First-principles data

β-BeO | r2SCAN | bulk modulus: 213 GPa; vs measured: BeO (hexagonal, P63mc): bulk modulus 224.4 GPa (from single-crystal elastic constants)
Fe2TiO5 (space group Cmc21) | r2SCAN+U | bulk modulus: 190 GPa
Ca2Bi2TiTa2O12 (space group Pc) | r2SCAN | bulk modulus: 94 GPa
FeVO4 (space group C2/m) | r2SCAN+U | bulk modulus: 140 GPa; vs measured: FeVO4 (P2/c): bulk modulus 174 GPa (high-pressure powder XRD)
NaIrSe2 (space group Fd-3m) | r2SCAN+rVV10 | bulk modulus: 81 GPa
Lu4HfTi3O14 (space group R-3m) | r2SCAN+U | bulk modulus: 203 GPa
BaCdSiS4 (space group Ama2) | r2SCAN+rVV10 | bulk modulus: 40 GPa
PaSn4 (space group P4/mmm) | PBEsol | bulk modulus: 80 GPa
BeGa2GeN4 (space group I-42m) | r2SCAN+rVV10 | bulk modulus: 203 GPa
CsAlS2 (space group C2/c) | r2SCAN | bulk modulus: 17 GPa
Co2AlGe2 (space group P3m1) | LDA | bulk modulus: 177 GPa
LiAuGa (space group P63/mmc) | PBEsol | bulk modulus: 81 GPa
ordered Sn0.375Ge0.5Si0.125 (space group I-42m) | r2SCAN+rVV10 | bulk modulus: 63 GPa
Hf3Ti2SnB8 (space group P-6m2) | r2SCAN | bulk modulus: 215 GPa
Y2Ag7O2Br7Cl2 (space group P4/nmm) | r2SCAN | bulk modulus: 49 GPa
HfTaN (space group P4/nmm) | PBEsol | bulk modulus: 239 GPa